Calculated properties

crystal  symmetry  case  theory  remark  result  measured
rhombohedral Mg3 O8 Ti2 Zn1  R-3m, no. 166  -  r2SCAN  -  ε(0) 11  -
Ti4MoRu3  P4/mmm  -  PBEsol  -  calculated bandgap energy 0.0 eV  -
TiZnAl  Immm  -  AM05  -  average DOS within approximately ±0.2 eV of the Fermi level 0.387 states/eV per atom  -
monoclinic Al2 Ga2 Ge1 O8  C2/m, no. 12  -  DD-r2SCANH  -  calculated bandgap energy 6.9 eV  -
rhombohedral Ge2 Pb1 Si7  R3m, no. 160  -  PBEsol  -  elastic stiffness constant C33 148.5 GPa; elastic stiffness constant C44 38.77 GPa; Poisson's ratio (Hill) 0.266; polycrystalline longitudinal sound velocity 5.660 km s⁻¹; polycrystalline transverse sound velocity 3.195 km s⁻¹; Debye temperature from elastic wave velocities 377.0 K  -
tetragonal Lu2 Nb1 O8 P1  P-42m, no. 111  -  PBEsol  -  ε(0) 17  -
hexagonal MoP  -  -  HSE12s  -  atomic volume 14 Å³/atom  volume = 14.35 Å³/atom (diffraction)
hexagonal N2 Ta1 Zr1  P-62m, no. 189  -  MS2  -  average DOS within approximately ±0.4 eV of the Fermi level 0.520 states/eV per atom  -
monoclinic Ga1 O4 Sb1  C2/m, no. 12  -  r2SCANh+SOC  -  calculated bandgap energy 3.1 eV  -
Ga2TeSe2  Cm  -  LDA  doubtful: the cell and its end members may not have kept one structure  ΔE_mix vs. C2/m Ga2Se3 and C2/m Ga2Te3 14.69 meV per atom  -
LaCu4In  F-43m  +2% biaxial strain in the (001) plane, other dimensions held  r2SCAN  -  lowest zone-center optical phonon frequency (negative if imaginary) 92.18 cm^-1  -
tetragonal Ge1 Si7 W4  P4mm, no. 99  -  MACE-MPA-0 (machine-learned potential)  -  lowest zone-center optical phonon frequency (negative if imaginary) 115.4 cm^-1  -
Si-III  -  external pressure of 2 GPa  modified Tersoff (force field)  -  atomic volume 18 Å³/atom  Si (Ia-3) at ambient pressure: volume = 18.26 Å³/atom (diffraction)
BaCaFe  P21/m  -  r2SCAN  -  calculated bandgap energy 0.0 eV  -
trigonal Ba1 Ge2 La1 Si2  P-3m1, no. 164  -  PET-OMat-S (machine-learned potential)  -  elastic stiffness constant C44 40.17 GPa; Poisson's ratio (Hill) 0.319; polycrystalline longitudinal sound velocity 3.909 km s⁻¹; polycrystalline transverse sound velocity 2.014 km s⁻¹; Debye temperature from elastic wave velocities 229.2 K  -
gamma-InSe  R3m  -1.2% biaxial strain in the (0001) plane  PBEsol on HSE06 bands + SOC  -  electron mobility averaged over all directions at 300 K 976.7 cm²/(V s); average electron mobility in the strained plane at 300 K 827.5 cm²/(V s); cross-plane electron mobility (normal to the strained plane, 300 K) 1275 cm²/(V s); directionally averaged hole mobility at 300 K 101.1 cm²/(V s); ⟨μh⟩ in the strained plane (300 K) 29.86 cm²/(V s); component of the hole mobility tensor normal to the strained plane at 300 K 243.5 cm²/(V s)  InSe (R3m): electron mobility = 1390 cm²/(V s) (3.2e+14 carriers per cm³, in the basal plane, 295 K, Hall mobility, Hall effect); unstrained InSe (phase not stated): hole mobility = 5 cm²/(V s)
SrCaIn4O8  F-43m  -  r2SCAN+D3(BJ)-ATM  doubtful  hole conductivity effective mass (directional harmonic mean) 2.048 mₑ  -
orthorhombic H1 Li1 O3 Pr2  Immm, no. 71  -  LDA+U  -  calculated bandgap energy 1.4 eV  -
triclinic Al1 Cl8 In1 Y2  P-1, no. 2  -  optB86b-vdW  doubtful: it includes the strain energy of another functional's geometry  ΔEf -1.9 eV atom⁻¹  -
monoclinic Cd2 Ge1 Se6 Sn3  C2/m, no. 12  -  PET-OMAD-S (machine-learned potential)  -  atomic volume 24 Å³/atom  -
C49-TiSi2  -  (100) biaxial strain, ε = -2%  PBEsol  -  atomic volume 14 Å³/atom  unstrained TiSi2 (Fddd): volume = 14.14 Å³/atom (diffraction)
tetragonal Ir1 Ta1 V2  P42/mmc, no. 131  -  r2SCAN  -  ρab (phonon-limited, 300 K) 23.37 μΩ-cm; c-axis electron-phonon resistivity at 300 K 24.40 μΩ-cm; electron-phonon coupling strength λ 0.282; electron MFP at 300 K 6.728 nm  -
cubic Ir1 Si1 Ta1  F-43m, no. 216  (001) biaxial strain, ε∥ = -2.25%, ε⊥ = 0  DD-r2SCANH  -  calculated bandgap energy 1.2 eV  -
orthorhombic Co4 Ni1  Immm, no. 71  (100) biaxial strain, ε = +1.2%  MEAM (force field)  -  elastic strain energy 3.379 meV per atom; ⟨σ∥⟩ (tension positive) 4.047 GPa  -
rhombohedral Al1 Cd1 Sb1 Se1  R3m, no. 160  -  PET-OMAD-S (machine-learned potential)  -  VRH shear modulus G 20.67 GPa; Young's modulus (Voigt–Reuss–Hill average) 54.49 GPa; elastic stiffness constant C11 82.01 GPa; elastic stiffness constant C12 34.94 GPa; elastic stiffness constant C13 31.46 GPa; elastic stiffness constant C33 89.70 GPa  -
orthorhombic Ba3 Br5 Cl1  Amm2, no. 38  -  r2SCAN+D3(BJ)-ATM  -  atomic volume 33 Å³/atom  -
Nb2MnRu  Fm-3m  -  HSE06  -  Poisson's ratio (Hill) 0.312; polycrystalline longitudinal sound velocity 6.403 km s⁻¹; polycrystalline transverse sound velocity 3.349 km s⁻¹; Debye temperature from elastic wave velocities 453.2 K  -
rhombohedral Ag1 As1 Sr2  R-3m, no. 166  -  PBEsol  doubtful  hole conductivity effective mass (directional harmonic mean) 0.266 mₑ  -
LaAgCuGa3  P-6m2  -  PBEsol  without LO-TO splitting  highest phonon wavenumber at q = 0 (without LO–TO splitting) 238 cm^-1  -
rhombohedral Ba1 La2 O6 Sn1  R3, no. 146  -3% uniaxial deformation along [0001]  r2SCAN  -  atomic volume 17 Å³/atom  -
orthorhombic Co1 Mn1 Ru1 Sn1  Pmmm, no. 47  -  PBEsol  -  atomic volume 14 Å³/atom  -
monoclinic Al2 S3  C2/m, no. 12  -  HSE06+D3(BJ)  -  lowest zone-center optical phonon frequency (negative if imaginary) 60.88 cm^-1  -